Computed values

Li3ZnInGe2 (R3m, rhombohedral) was studied in HSE06, where its theoretical band-gap energy equals 0.2 eV.
Within PBE, MgSnO3 (R3c) is found to have a net magnetic moment μ of 0.0 μB/atom.
LaCuSe2 (P21/c) was studied in r²SCAN+rVV10, where its crystallographic density Dx equals 6.52 g/cm³, its energy relative to competing phases equals -13 meV atom⁻¹ and its cohesion energy equals 4.99 eV per atom. As measured, it has a density of 6.65 g/cm³ (monoclinic, X-ray).
Within r2SCAN, HBO (Pca21, orthorhombic) is found to have a net magnetic moment μ of 0.0 μB/atom.
Ba2PdO2Br2 (I4/mmm) was studied in PBE, where its enthalpy of formation equals -1.8 eV per atom.
KInTe2 (I-4m2) was studied in r2SCAN, where its volume per atom equals 37 Å³/atom. In experiments on KInTe2 (I4/mcm), the volume is 33.53 Å³/atom (diffraction).
Within r²SCAN+U, Na2Fe(O2)(PO4) (P21/m, monoclinic) is found to have a crystallographic density Dx of 3.41 g/cm³ and an energy relative to competing phases of 84 meV atom⁻¹.
Within r2SCAN, Ti2NiSb6 (I4/m, tetragonal) is found to have a volume per atom of 21 Å³/atom.